Simulation summary

Sn5Se5S [C2/m] by WC (remark: doubtful: it includes the strain energy of another functional's geometry) -> formation energy -0.4 eV per atom
TaHfS3Se [Pm] by PET-OMat-S (machine-learned potential) (remark: doubtful: it includes the strain energy of another functional's geometry) -> formation energy -1.2 eV per atom
Sn2Se3 [P-3m1] by r2SCAN+rVV10 (remark: doubtful: it includes the strain energy of another functional's geometry) -> formation energy -0.4 eV per atom
Ni2Y2O5 [P4_2/m] by TM -> formation energy -2.5 eV per atom
ZnZr2C [Cmcm] by DFT (PBEsol) -> formation energy -0.7 eV per atom
ordered Na0.25Li0.75S [C222] by vdW-DF3-opt1 -> formation energy -1.0 eV per atom
AlBaP2O8 [P-3m1] by DFT (PBEsol) -> formation energy -2.6 eV per atom
Ga7Te10 [R32] by hybrid DFT (HSE06) -> formation energy -0.4 eV per atom [experiment: formation enthalpy = -958 kJ/mol (relying on a tabulated enthalpy of Ga₂Te₃, at 298 K, by the electromotive force method)]
ordered CuBSTe0.5Se0.5 [C2] by PET-OMat-S (machine-learned potential) -> formation energy -0.1 eV per atom
ordered Ga0.2Al0.8P0.4Sb0.6 [Cm] by DFT (PBEsol) -> formation energy -0.3 eV per atom
MoWZrS6 [Cm], 2D sheet, 1 layer by rMS-RPBEl (remark: doubtful: it includes the strain energy of another functional's geometry) -> formation energy -0.9 eV per atom
CdZn3S4 [R3m] by DFT (r2SCAN) -> formation energy -0.9 eV per atom
ordered MoS0.5SeTe0.5 [Cm] by DFT (PBEsol) (remark: doubtful: it includes the strain energy of another functional's geometry) -> formation energy -0.7 eV per atom
PdNb2S6 [C2/m] by HSE06+D3(BJ) (remark: doubtful: it includes the strain energy of another functional's geometry) -> formation energy -1.0 eV per atom
ordered ZnSn0.5Ge0.5WO6 [P-3] by DFT (r2SCAN) -> formation energy -1.9 eV per atom
Mg6La2Ge3 [P-62m] by PET-OMAD-S (machine-learned potential) -> formation energy -0.4 eV per atom
HfSTe [P2/m] by BEEF-vdW -> formation energy -1.2 eV per atom
SbNbO4 [C2/c] by DFT (PBEsol) -> formation energy -2.2 eV per atom
BaPd2InGe [P4/nmm] by DFT (r2SCAN) -> formation energy -0.7 eV per atom
ordered Li0.5Na0.5PbBr3 [R3] by DFT (r2SCAN) -> formation energy -1.5 eV per atom
Zr3ON [R3c] by hybrid DFT (HSE06) (remark: doubtful: it includes the strain energy of another functional's geometry) -> formation energy -1.9 eV per atom
AgFeSc2 [P4/mmm] by rMS-RPBEl (remark: doubtful: it includes the strain energy of another functional's geometry) -> formation energy -0.2 eV per atom
Zn2Cu4Y [I4/mmm] by hybrid DFT (HSE06) (remark: doubtful: it includes the strain energy of another functional's geometry) -> formation energy -0.2 eV per atom
Ga6AsP4Sb [P1] by DFT (PBEsol) -> formation energy -0.2 eV per atom